Simulation summary

formula  symmetry  case  measured  theory  remark  result
BPO4  P1  -2% biaxial strain in the (001) plane  -  PBEsol  -  E_strain 4.177 meV/atom; average in-plane normal stress (+ tensile, − compressive) -3.289 GPa
LiScO2  R-3m  -  -  SevenNet-l3i5 (machine-learned potential)  -  θD from elastic constants 627.6 K
B3P4Sb  P-4m2  -  -  PBEsol  -  volume 15 Å^3/atom
ordered Mg0.25Zn0.75O  Pm  under +3% shear between [100] and [001]  -  PBE  -  mean nearest-neighbour (NN) spacing 1.993 angstrom; shortest O nearest-neighbour distance 1.978 angstrom; longest O–neighbour distance in the first coordination sphere 2.018 angstrom
AlIn4P2Sb3  R3m  -  -  PET-MAD-S 1.6 (machine-learned potential)  -  bulk elastic modulus 51 GPa
Ba2O6SnTi  P4/mmm  +2% biaxial strain parallel to (110)  -  SCAN  -  average electron effective mass 0.39 mₑ
Ca2SrSnF8  P4mm  -  -  PBE+D3(BJ)  -  ΔEf -3.3 eV/atom
NiAs-type chromium monotelluride  -  -  volume = 21.31 Å³/atom (diffraction)  PBE  -  volume 23 Å^3/atom
ordered Sc0.8In0.2N  C2/m  -  -  r2SCAN  -  ΔEf -1.7 eV/atom
TaNb3O8  P2/m  -  -  PW91  doubtful: it includes the strain energy of another functional's geometry  ΔEf -2.5 eV/atom
ordered InP0.75Sb0.25  Cm  -  -  PBEsol  -  ΔEf -0.1 eV/atom
O6Si2Sn  C2  +1% axial strain in the [100] direction  -  PET-OMAD-S (machine-learned potential)  -  E_strain 0.175 meV/atom; uniaxial stress σ (positive in tension) 0.393 GPa
wurtzite indium nitride  -  -  volume = 15.39 Å³/atom (diffraction)  PBE  -  volume 16 Å^3/atom
TaNbC2  Fd-3m  -  -  PBEsol  -  volume 11 Å^3/atom
Mg3ZnSe4  R-3m  -  -  r2SCAN  -  hole effective mass (harmonic mean over directions) 0.581 mₑ
SnGeO2  Cm  -  -  rev-vdW-DF2  -  volume 17 Å^3/atom
FeMoPPb  Pm  -  -  PET-OMat-S (machine-learned potential)  -  ΔEf 0.1 eV/atom
ordered Sn0.875Si0.125  Cm  +0.75% biaxial strain parallel to (001)  -  PBEsol  -  a-axis lattice constant 16.89 angstrom; length of lattice vector b 4.546 angstrom; c 7.799 angstrom; crystal density 5.399 g/cm³; mean nearest-neighbour (NN) spacing 2.725 angstrom; shortest Si nearest-neighbour distance 2.644 angstrom
lonsdaleite (carbon)  P63/mmc  -  a = 2.518, c = 4.183 Å (polycrystal, XRD Rietveld refinement); C (phase not stated): density = 2.25 g/cm³ (black form)  PBEsol  -  crystal density 3.543 g/cm³; mean nearest-neighbour (NN) spacing 1.535 angstrom; a-axis lattice constant 2.500 angstrom; c 4.162 angstrom; average C-site bond length (4 nearest neighbors) 1.541 angstrom
BiCuTe2  R-3m  under 1.5 GPa pressure  -  r2SCAN  -  a-axis lattice constant 4.204 angstrom; c 20.58 angstrom; crystal density 8.346 g/cm³; mean nearest-neighbour (NN) spacing 2.902 angstrom; shortest Bi nearest-neighbour distance 3.136 angstrom; longest Bi–neighbour distance in the first coordination sphere 3.136 angstrom
14H-SiC  P3m1  -  volume = 10.35 Å³/atom (diffraction)  GFN1-xTB (tight binding)  -  volume 11 Å^3/atom
GeNi2Pd2Si3  Pm  -1.5% biaxial strain parallel to (001)  -  WC  -  volume 14 Å^3/atom
corundum-type chromia  -  +1% biaxial strain parallel to (0001)  unstrained Cr2O3 (corundum, R-3c): ordered moment = 2.8 μB (for Cr, neutron diffraction)  LDA  -  maximum local spin moment 2.728 Bohr magnetons
ordered Bi2Se0.75S0.25  P3m1  uniaxial [0001] strain of +2.4%, laterally clamped  -  GFN1-xTB (tight binding)  doubtful: it relaxed to a cell whose proportions differ from the given one's by over 8%  E_strain 4.875 meV/atom; uniaxial stress σ (positive in tension) 2.235 GPa
B20 manganese monosilicide  P213  -1.5% biaxial strain parallel to (001)  -  PET-OMat-S (machine-learned potential)  -  E_strain 5.927 meV/atom; average in-plane normal stress (+ tensile, − compressive) -5.642 GPa
PtMoSe4  P3m1  -  -  LDA  -  volume 20 Å^3/atom
Mg3SSe3Zn  R3m  -  -  revTPSS  -  calculated bandgap 2.4 eV
Co3Rh  Cmc21  -  -  SevenNet-0 (machine-learned potential)  -  bulk elastic modulus 169 GPa
NaGaSe2  I4/mcm  -  -  GW (G0W0 from PBE)  -  calculated smallest direct gap 2.877 eV
ordered Zr0.5Ti0.5N  P-6m2  -  -  LDA  -  volume 10 Å^3/atom
Cu3Ga  Pm-3m  -  -  r2SCAN  without LO-TO splitting  highest optical phonon frequency at Γ 232 cm^-1
rutile TiO2  P42/mnm  -  TiO2 (anatase, I41/amd): electron mass = 1 m_e (single crystal)  PBE  doubtful  average electron effective mass 0.85 mₑ